Calculated properties

At the r²SCAN level, hexagonal LiSiY [P-6m2] shows a volume of 19.7 Å³ per atom.
According to r²SCAN, cubic Be2CoRu [Fm-3m] has a magnetic moment of 0.00 μB per atom.
At the r²SCAN, for one domain at 0 K level, rhombohedral B4Ga3HoO12 [R32] shows a size of the longitudinal piezoelectric coefficient d along c of 0.0 pC/N.
At the r²SCAN level, CaIrSn [P-62m] shows a volume of 21.4 Å³ per atom.
At the r²SCAN+U level, rock-salt CoO [Fm-3m] shows a magnetisation of 0.00 T and a lead of parallel spins over the best other order of -69 meV per magnetic atom.
At the PBEsol, harmonic level, orthorhombic GeHf [Cmcm] (element: Ge) shows a root-mean-square displacement of Ge along one axis at 298 K by PBEsol of 0.070 Å.
At the r²SCAN level, cubic AgCl6Cs2Sb shows an electron effective mass of 0.37 electron masses.
According to r²SCAN+rVV10, orthorhombic AgCNO [Cmcm] (remark: without LO-TO splitting) has a highest zone-center phonon of 2175 cm⁻¹.
At the GGA-PBEsol level, C49 Si2Zr shows a formation energy of -0.76 eV per atom. Measurements on Si2Zr (Cmcm) find a formation enthalpy of -159 kJ/mol (C49, 298 K).
At the r²SCAN+rVV10 level, trigonal AsIn3Se3 [P3m1] shows a formation energy of -0.56 eV per atom.
At the GGA-PBE level, tetragonal CsNbOS2 [P4mm] shows a density of 3.84 g/cm³, an energy above competing phases of 85 meV/atom, a cohesive energy of 4.88 eV/atom and a states at Fermi level of 0.15 per eV per atom.
According to r²SCAN, trigonal Hf2O6Po [P-31m] has a formation energy of -2.79 eV per atom.
At the r²SCAN+rVV10 level, monoclinic AsCsZn [C2/m] shows a density of 4.73 g/cm³, an energy above competing phases of 21 meV/atom and a cohesive energy of 2.40 eV/atom.
At the r²SCAN level, rhombohedral O12UY6 [R-3] shows a density of 5.98 g/cm³, an energy above competing phases of -24 meV/atom and a cohesive energy of 7.22 eV/atom.
According to r²SCAN+rVV10, tetragonal Lu2O2Sn [I4/mmm] has a magnetic moment of 0.00 μB per atom.
At the r²SCAN level, hexagonal OSSc2 [P6_3/mmc] shows a volume of 14.2 Å³ per atom.
According to r²SCAN, CaCu5-type Cu5Y [P6/mmm] has a volume of 14.6 Å³ per atom. Measurements on it find a volume of 14.76 Å³/atom (diffraction).
At the r²SCAN level, tetragonal B2CRh2U [I4/mmm] shows a density of 10.73 g/cm³, an energy above competing phases of -21 meV/atom, a cohesive energy of 6.62 eV/atom and a states at Fermi level of 0.27 per eV per atom.
At the r²SCAN level, tetragonal Bi2O2Se [I4/mmm] shows a density of 9.43 g/cm³, an energy above competing phases of -49 meV/atom and a cohesive energy of 3.60 eV/atom.
According to linear response in PBEsol, trigonal Al2Ge2Na [P-3m1] has an electron-phonon coupling λ of 0.56.
According to r²SCAN, orthorhombic AgSTe [Pmn2_1] has a density of 6.04 g/cm³, a cohesive energy of 2.74 eV/atom and a states at Fermi level of 0.481 per eV per atom.
At the r²SCAN level, La2O3 [Cmc21] shows a volume of 17.0 Å³ per atom. In experiments on La2O3 (Ia-3), the volume is 18.62 Å³/atom (diffraction).
According to r²SCAN+rVV10, KIO2F2 [P21] has a volume of 16.6 Å³ per atom. Measurements on KIO2F2 (Pca21) find a volume of 17.53 Å³/atom (diffraction).
At the r²SCAN level, monoclinic Cu2P2SSe [Cc] shows a volume of 18.2 Å³ per atom.